First-principles data

Within PET-OMat-S (machine-learned potential), SrCoO6I (P312) is found to have a wavenumber of the lowest-lying optical phonon at the Brillouin zone centre (negative if imaginary) of 114.1 cm-1. Within WC, CdHgZn2Se3Te (P1) (remark: doubtful: it includes the strain energy of another functional's geometry) is found to have a ΔH_mix relative to Cd2Zn2Se3Te (C2) and Hg2Zn2Se3Te (C2) of 0.290 meV per atom. tetragonal LaRu2Ge2 (I4/mmm, no. 139) (with the lattice vectors of LaCo2Ge2) was studied in r2SCAN, where its nearest-neighbor distance averaged over all atoms equals 2.541 Å and its mean bond length between the Ru site and its 4 nearest neighbours equals 2.391 Å. Within PBEsol+SOC, tetragonal MoCo4Rh2Ga (P4/mmm, no. 123) is found to have a density of electronic states g(E) within roughly 0.4 eV on either side of the Fermi level of 1.163 states/eV per atom. CaPb4S5 (Immm) was studied in PET-MAD-S 1.6 (machine-learned potential), where its bulk modulus B_0 equals 56 GPa. Within HSE06, monoclinic HgTlInSnBr4 (Cm, no. 8) is found to have a calculated minimum direct band gap of 2.486 eV. monoclinic Ag2CdGeSe3S (Cm, no. 8) was studied in r2SCAN, where its density ρ equals 5.451 g/cm³, its nearest-neighbor distance averaged over all atoms equals 2.407 Å, its a equals 8.174 Å, its lattice parameter b equals 8.278 Å, its unit-cell edge length c equals 7.256 Å and its interaxial angle β in the conventional cell equals 123.8 degrees. tetragonal BiSeO (I4/mmm, no. 139) was studied in r2SCAN, where its average electron effective mass equals 0.28 m_e. orthorhombic HfSi2C3 (Imm2, no. 44) was studied in r2SCAN, where its volume per atom equals 12 Å³ per atom. Ag2Pd2SnSb (P4mm) was studied in HSE06 (remark: without LO-TO splitting), where its highest Γ-point phonon frequency equals 164 cm-1. B1 barium monoxide was studied in LDA (remark: without LO-TO splitting), where its highest Γ-point phonon frequency equals 87 cm-1. In the lab, BaO (Fm-3m) shows a highest zone-centre phonon of 146 cm⁻¹ (infrared TO mode). rhombohedral nickel(II) stannate (R-3, no. 148) ([11-20] axis strained by -2.25%, remaining dimensions unchanged) was studied in PET-OMat-S (machine-learned potential) (remark: without LO-TO splitting), where its highest Γ-point phonon frequency equals 618 cm-1. cubic PdNiIn2 (Fm-3m, no. 225) was studied in PBEsol+DMFT, where its maximum dynamically screened moment of a d shell in the paramagnetic state equals 0.054 Bohr magnetons, its largest instantaneous d-shell magnetic moment equals 0.930 Bohr magnetons and its quasiparticle mass enhancement 1/Z equals 1.178. Within MS-B86bl, tetragonal Pb3ZnSe4 (P4/mmm, no. 123) is found to have an enthalpy of formation of -0.4 eV atom⁻¹. tetragonal Sr2HgMoO6 (I4/m, no. 87) was studied in r2SCAN, where its volume per atom equals 14 Å³ per atom. Within r²SCAN+D3(BJ)-ATM, orthorhombic Mg2CdZnTe4 (Pmm2, no. 25) (shear strain of +3.38% between the [010] and [100] directions) is found to have a strain energy E_s of 1.068 meV per atom and a shear stress τ of 0.314 GPa. rhombohedral RuTi (R-3m, no. 166) was studied in PET-OMAD-S (machine-learned potential), where its Poisson's ratio (Hill) equals 0.286, its polycrystalline longitudinal sound velocity equals 6.260 km s⁻¹, its transverse elastic wave velocity in the polycrystal equals 3.429 km s⁻¹ and its Debye temperature from elastic constants equals 471.1 K. La3Cd2Sn2 (Immm) was studied in HSE06, where its calculated band gap equals 0.0 eV. Si (Ia-3) (at 4.5 GPa) was studied in PET-MAD-S 1.6 (machine-learned potential) (remark: metallic, and in good metals electrons carry most of the heat; the lattice part leaves out scattering by electrons, so may be too high), where its lattice thermal conductivity at room temperature, averaged over x, y and z equals 30.12 W/mK and its lattice thermal conductivity (κ_xx + κ_yy + κ_zz)/3 at room temperature with one isotope per element equals 30.91 W/mK. Measurements on Si (Ia-3) at ambient pressure find a thermal conductivity of 20 W/(m K) (polycrystal, 300 K, measured total). CaPb2SnTe4 (P4/mmm) was studied in MACE-MPA-0 (machine-learned potential), where its c44 equals 13.31 GPa, its Poisson's ratio (Hill) equals 0.266, its polycrystalline longitudinal sound velocity equals 3.183 km s⁻¹, its transverse elastic wave velocity in the polycrystal equals 1.796 km s⁻¹ and its Debye temperature from elastic constants equals 183.2 K. Within PBEsol, tetragonal LaCu4Ag2 (I4/mmm, no. 139) is found to have a density of electronic states g(E) within roughly 0.2 eV on either side of the Fermi level of 0.617 states/eV per atom, a Voigt–Reuss–Hill shear modulus of 29.96 GPa, a Young's modulus (Voigt–Reuss–Hill average) of 82.20 GPa, a c11 of 154.9 GPa, a c12 of 92.08 GPa and a c13 of 73.48 GPa. Within HSE12, rhombohedral Ti2NAs (R3m, no. 160) is found to have a density of electronic states g(E) within roughly 0.2 eV on either side of the Fermi level of 0.129 states/eV per atom. orthorhombic MgPtH4 (Immm, no. 71) was studied in PBEsol, where its density of electronic states g(E) within roughly 0.2 eV on either side of the Fermi level equals 0.011 states/eV per atom, its Voigt–Reuss–Hill shear modulus equals 24.38 GPa, its Young's modulus (Voigt–Reuss–Hill average) equals 61.21 GPa, its Poisson's ratio (Hill) equals 0.256, its polycrystalline longitudinal sound velocity equals 3.376 km s⁻¹ and its transverse elastic wave velocity in the polycrystal equals 1.935 km s⁻¹. orthorhombic Sc2Pd2LiAu (Amm2, no. 38) was studied in r²SCAN+SOC, where its enthalpy of formation equals -0.7 eV atom⁻¹. ScIn2 (P6/mmm) was studied in PBEsol, where its density of electronic states g(E) within roughly 0.2 eV on either side of the Fermi level equals 0.477 states/eV per atom, its average band velocity magnitude at E_F equals 4.882 10⁵ m/s, its Drude plasma energy ħω_p averaged over directions equals 4.277 eV, its ω_p (basal plane) equals 3.747 eV, its intraband plasma frequency ω_p (E ∥ c) equals 5.178 eV and its ρ × λ (directional average) equals 17.30 10⁻¹⁶ Ω m². Zn4HgTe5 (R3m) (on the lattice of Cd4HgTe5) was studied in r2SCAN, where its calculated minimum direct band gap equals 0.334 eV. Within PET-MAD-S 1.6 (machine-learned potential), Be2ZnSSe2 (Cmc21) (remark: without LO-TO splitting) is found to have a highest Γ-point phonon frequency of 549 cm-1. orthorhombic GeSn3 (Cmme, no. 67) was studied in r2SCAN, where its volume per atom equals 34 Å³ per atom. trigonal K3ClBr2 (P-3m1, no. 164) (at p = 2 GPa) was studied in PBEsol, where its calculated band gap equals 4.7 eV. Na3Ag3Sb2 (R-3m) was studied in MACE-MPA-0 (machine-learned potential), where its c44 equals 13.18 GPa, its Poisson's ratio (Hill) equals 0.307, its polycrystalline longitudinal sound velocity equals 3.063 km s⁻¹, its transverse elastic wave velocity in the polycrystal equals 1.616 km s⁻¹ and its Debye temperature from elastic constants equals 179.8 K. Within AM05, Y2PdZnAl4 (Amm2) (remark: doubtful: it includes the strain energy of another functional's geometry) is found to have an enthalpy of formation of -0.6 eV atom⁻¹. Within HSE06, cubic Ag4Cu4BiSb3 (P-43m, no. 215) is found to have a calculated band gap of 0.0 eV.